First-principles data

Compound  Space group  Functional  Result  lab value
Ga4AlB3P8  Pmm2, no. 25  HSE06  calculated band gap 1.2 eV  -
BaPbZr2O6  Amm2, no. 38  GGA-PBEsol  formation energy -3.0 eV per atom  -
rhombohedral Bi2Se3  R-3m  HSE06+D3  calculated band gap 0.9 eV  band gap = 0.2 eV (trigonal layered, optical measurement)
VRu2MoN4  P-3m1, no. 164  PBEsol+DMFT  calculated band gap 0.0 eV  -